TmAl2 (Fd-3m): calculated and measured properties

Density. Calculations give 6.284 g/cm³ with PBEsol, 6.25 g/cm³ with PBE and 6.35 g/cm³ with r²SCAN. Measurements give 6.286 g/cm³ (X-ray density).

Net moment. Calculations give 0.513 μB/atom with rSCAN and 0.426 μB/atom with PBEsol. Measurements give 2.137 μB (saturation moment per atom, 2 K, SQUID magnetometry), 1.6 μB (saturation moment per atom, cubic, low temperature, magnetization), 1.56 μB (saturation moment per atom, C15) and 1.57 μB (saturation moment per atom, MgCu2 type (C15), 0 K).

Lattice constant a. Calculations give 7.782 Å with PBEsol. Measurements give 7.776 Å.